DFT results

As measured, unstrained MgTe (P63mc) has a volume of 33.00 Å³/atom (diffraction). NiAs-type MgTe (+3% biaxial strain in the (0001) plane) was studied in M06-SX, where its volume equals 27.1 Å³ per atom. Within PET-OMat-S (machine-learned potential), V₃Fe (Pm-3n, no. 223) is found to have a volume of 12.5 Å³ per atom. Ba₂SnGeO₆ (P4/mmm, no. 123) (+2.4% biaxial strain in the (001) plane) was studied in PBEsol, where its volume equals 13.5 Å³ per atom. Fe₂Ir₄Ni₃ (C2/m, no. 12) was studied in PBEsol (remark: not the ground state), where its volume equals 12.2 Å³ per atom. Au₂In₂S₃Te (C2, no. 5) was studied in HSE06, where its volume equals 27.0 Å³ per atom. Pb₃Zn₂Te₅ (R-3m, no. 166) was studied in PBEsol, where its volume equals 28.6 Å³ per atom. ZrPd₂Sb (P6₃/mmc, no. 194) was studied in HSE06, where its volume equals 18.5 Å³ per atom. Within EAM (force field), TaW₇ (C2/m, no. 12) (-0.8% uniaxial strain along [100]) is found to have a volume of 16.0 Å³ per atom. CoNi₁₂Ga₃ (P4/mmm, no. 123) was studied in MACE-MPA-0 (machine-learned potential), where its volume equals 11.3 Å³ per atom. YNi₂Ga (P6₃/mmc, no. 194) (-3% biaxial strain in the (0001) plane) was studied in BEEF-vdW, where its volume equals 16.2 Å³ per atom. Within HSE12s, HfTi₅Ga₂O₂ (Amm2, no. 38) is found to have a volume of 13.7 Å³ per atom. Ta3Pt3Cu4 (P3m1) was studied in MACE-MPA-0 (machine-learned potential), where its volume equals 15.1 Å³ per atom. Within PBEsol, Nb₂MnIn (P4/mmm, no. 123) (-1.5% biaxial strain in the (001) plane) is found to have a volume of 16.3 Å³ per atom. Within r2SCAN, LuTaSe₄ (P2/c, no. 13) is found to have a volume of 24.5 Å³ per atom. RbIBr₆ (R-3m, no. 166) was studied in PBEsol, where its volume equals 36.6 Å³ per atom. Within r²SCAN+D3(BJ), Ag₂Ga₂S₃Se (R3m, no. 160) is found to have a volume of 23.4 Å³ per atom. MgCdHg2Se4 (P4mm) was studied in PET-MAD-S 1.6 (machine-learned potential), where its volume equals 23.1 Å³ per atom. Within PBEsol, HfTi₃Se₈ (C2/m, no. 12) (at 1 GPa) is found to have a volume of 21.2 Å³ per atom. Within r2SCAN, CdGd3O (R-3m) (-1% uniaxial strain along [0001]) is found to have a volume of 22.5 Å³ per atom. SnGe₂SSe₅ (Cm, no. 8) (+1.6% biaxial strain in the (001) plane) was studied in PET-OMat-S+D3(BJ) (machine-learned potential), where its volume equals 23.4 Å³ per atom. Within PBEsol, CdSnS (P3m1, no. 156) (-1.2% biaxial strain in the (0001) plane) is found to have a volume of 22.7 Å³ per atom. Within HSE06, Fe3PtNi12 (P4/mmm) is found to have a volume of 11.5 Å³ per atom. When unstrained GeO2 (P42/mnm) is measured, the volume is 9.22 Å³/atom (diffraction). α-cristobalite GeO2 (P41212) (-1% uniaxial strain along [100]) was studied in PBEsol, where its volume equals 14.7 Å³ per atom. Zr₅WZn₂ (I4/mmm, no. 139) was studied in r2SCAN, where its volume equals 19.5 Å³ per atom.